First-principles data

MnZn (space group P4/mmm) by r2SCAN-L → mean atomic volume 14 Å³/atom [measured: MnZn (Pm-3m): volume = 14.47 Å³/atom (diffraction)]
Pd<sub>9</sub>NiSb<sub>2</sub> (space group P4/mmm, #123) by r2SCAN → mean atomic volume 16 Å³/atom
Y<sub>3</sub>Ni (space group Cmcm, #63) by N12 → mean atomic volume 26 Å³/atom
Yb<sub>2</sub>AgAuIn<sub>4</sub> (space group Amm2, #38) by r2SCAN → mean atomic volume 23 Å³/atom